Calculated properties

Te2SbAsCl2 (space group Cm, monoclinic) was studied in HSE06+D3(BJ), where its computed band gap equals 1.24 eV.
Li2Sc2SiS6 (space group Cc) was studied in RS-DDH, where its computed band gap equals 4.20 eV.
Within vdW-DF-cx, Ru4Pt3 (space group Imm2, orthorhombic) is found to have a computed band gap of 0.00 eV.
Within MS0, Ge2C3 (space group C2/m, monoclinic) is found to have a computed band gap of 1.04 eV.
PdNi4Ag (space group F-43m, cubic) was studied in PBEsol, where its computed band gap equals 0.00 eV.
Within SCAN, ordered Mg0.5Zn0.5Se (space group P4/mmm, tetragonal) is found to have a computed band gap of 0.00 eV.
AlB2N2P (space group P3m1, trigonal) was studied in HSE06, where its computed band gap equals 1.03 eV.
Mg3Nb6O11 (space group P-3m1, trigonal) was studied in MN12-SX, where its computed band gap equals 1.31 eV.
Within GW (G0W0@HSE06), BiY2FeO6 (space group R3, rhombohedral) (remark: not the ground state) is found to have a computed band gap of 3.61 eV.
Within HSE06, VW3O8 (space group Immm, orthorhombic) (-2.4% uniaxial strain along [001]) is found to have a computed band gap of 0.00 eV.
Within BLYP, Pt (space group Fm-3m) is found to have a computed band gap of 0.00 eV. As measured, Pt (Fm-3m) has a band gap of 0 eV (a metal, no gap).
Within DSH, C4H5N3O2 (space group P1, triclinic) (+1.5% uniaxial strain along [100]) is found to have a computed band gap of 5.10 eV.
YAgCuGa (space group F-43m, cubic) was studied in HSE06, where its computed band gap equals 0.00 eV.
Within BEEF-vdW, ScCuGa2 (space group Cmcm, orthorhombic) is found to have a computed band gap of 0.00 eV.
Within mTASK, FrCs3H4O4 (space group P1, triclinic) (P1 order with 40% unlike pairs) is found to have a computed band gap of 6.95 eV.
Within LDA, Sc2HfTiRu2Co2 (space group P4mm) (+3.38% shear strain between [001] and [110]) is found to have a computed band gap of 0.00 eV.
Within MVS, KLiTlAs (space group R3m, rhombohedral) (on the lattice of KLiTlSb) is found to have a computed band gap of 0.93 eV.
CdAsI (space group P21/m, monoclinic) (+1.5% biaxial strain in the (001) plane) was studied in TASK, where its computed band gap equals 0.00 eV.
Within r2SCAN, chalcopyrite AIS (space group I-42d, tetragonal) (+2.25% biaxial strain in the (001) plane, other dimensions held) is found to have a computed band gap of 0.76 eV. In the lab, unstrained AgInS2 (chalcopyrite, I-42d) shows a band gap of 1.87 eV (direct).
Within r2SCAN, Rb2Al2Se3S (space group P1) is found to have a computed band gap of 3.37 eV.
Within PBEsol+D3(BJ), Cd3Zn3SeTe5 (space group P2/m) (at 3 GPa) is found to have a computed band gap of 0.00 eV.
In2TeSe (space group Fmmm) (-1.5% biaxial strain in the (010) plane) was studied in r2SCAN (remark: doubtful: the gap is so narrow that the bands may be crossed or inverted), where its computed band gap equals 0.06 eV.
Ca4Ni4Si3Ge (space group R3, rhombohedral) (on the lattice of Ca4Pt4Si3Ge) was studied in HSE12s, where its computed band gap equals 0.00 eV.
trirutile Ta2VO6 was studied in HSE06 (remark: not the ground state), where its computed band gap equals 0.99 eV.
C4H5NO4Se (space group P-1) was studied in r2SCAN+D3(BJ) (remark: doubtful: it relaxed to a cell whose proportions differ from the given one's by over 8%), where its computed band gap equals 3.57 eV.
Within r2SCAN+D3(BJ), HfZr2TiTe8 (space group P2/m, monoclinic) is found to have a computed band gap of 0.00 eV.
TaNbI6Br2 (space group C2, monoclinic) (-0.75% uniaxial strain along [010]) was studied in HSE06+D3, where its computed band gap equals 0.86 eV.
C12H16Cl2AgN4O2 (space group P-1, triclinic) was studied in optPBE-vdW (remark: doubtful: a missing or small moment may come from starting with too little spin, or none), where its computed band gap equals 0.00 eV.
CBr2Se4 (space group Pna21, orthorhombic) (+1.5% uniaxial strain along [010]) was studied in LDA, where its computed band gap equals 1.36 eV.
HfPdAgAl (space group P42/mmc, tetragonal) was studied in PBEsol, where its computed band gap equals 0.00 eV.
Within DD-PBE0, Fr2PdF6 (space group Fm-3m, cubic) is found to have a computed band gap of 7.49 eV.
Li2ZnSnS4 (space group P-42c, tetragonal) was studied in WC, where its computed band gap equals 2.19 eV. In experiments on Li2ZnSnS4 (phase not stated), the band gap is 2.87 eV.